First-principles data

## TiIr3O8 in Immm, (031) face
r²SCAN results
surface energy per unit area: 1.84 J m-2

## WRu in P4/mmm
r²SCAN results
K_0: 326 GPa

## ordered Ba0.25Sr0.75O in R-3
r²SCAN results
mass density: 5.30 g/cm³
formation energy with respect to competing phases: 19 meV per atom
cohesive energy per atom: 5.25 eV/atom

## BeGaBO4 in R-3
r²SCAN results
magnetic moment per atom: 0.00 μB per atom

## Sc4Ga4Ti7GeNb4Sb4O48 in Cm
Meep, on r²SCAN with the gap of HSE06 results
wire-grid extinction ratio (ER) at λ = 193 nm: 54.5 dB

## Zr5Si4 in P41212
r²SCAN results
computed band gap: 0.00 eV

## cubic calcium titanium oxide
r²SCAN results
mass density: 3.95 g/cm³
formation energy with respect to competing phases: 66 meV per atom
cohesive energy per atom: 6.44 eV/atom
measured: CaTiO3 (perovskite, Pnma): density = 4 g/cm³ (approximate)

## Ra6Zr2Ti3SnO18 in P-3m1
HSE results
computed band gap: 4.08 eV

## calcium neptunate in C2/m
r²SCAN+U results
cell volume per atom: 12.8 Å³/atom

## ordered Ge0.75Si0.25O2 in Cmmm
GGA-PBEsol results
formation energy: -1.99 eV/atom

## CaLuAlSi2 in Pnma
r²SCAN results
ρ(300 K): 25.4 micro-ohm cm

## calcium tellurite in Pnma
r²SCAN results
computed direct band gap: 3.94 eV

## aluminium monosulfide in P2/m, temperature: 300
r²SCAN results
κ_L along c at 300 K (r2SCAN-BTE): 1.56 W/m-K

## MgScZr2N4 in P4/mmm, spin-orbit: if heavy
phonons alone in r²SCAN, at 300 K results
ρ_ph(300 K): 15.63 micro-ohm cm
r2SCAN electron mean free path at 300 K, including any spin-orbit correction: 12.8 nm

## Ga5As5H5I2BrCl2 in Pmn21
HSE06+D3 results
formation energy: -0.41 eV/atom

## La4Gd4Cu4ZrTiO20 in P-1
r²SCAN+U results
mass density: 7.18 g/cm³
formation energy with respect to competing phases: 16 meV per atom

## wurtz-stannite Li2CdGeO4
r²SCAN results
m_e*: 0.38 mₑ

## AgCuAl2Te4 in I-42m, temperature: 600, bands: hse06, carriers: electrons, doping: 19
phonons at Γ and the response to a field (r²SCAN) results
ε_s (AMSET input): 10.0
effective POP energy: 33 meV

## Ba10HgPtV6O24 in P3, temperature: 300
r²SCAN+U results
r²SCAN+U Boltzmann transport lattice thermal conductivity κ_lat along [001] at 300 K: 0.69 W/m-K

## calcium tetrafluoroberyllate in I41/a
r²SCAN results
formation energy: -3.89 eV/atom

## MnGe3O8 in Immm
r²SCAN results
formation energy: -1.86 eV/atom

## ZrPtGe in P63mc
r²SCAN results
magnetic moment per atom: 0.00 μB per atom

## hafnium oxysulfide in P213, (111) face
r²SCAN results
surface energy per unit area: 0.90 J m-2

## claudetite (diarsenic trioxide)
r²SCAN+D4 results
remark: without LO-TO splitting
highest optical phonon frequency at Γ: 856 1/cm
measured: highest zone-centre phonon = 814 cm⁻¹ (Raman)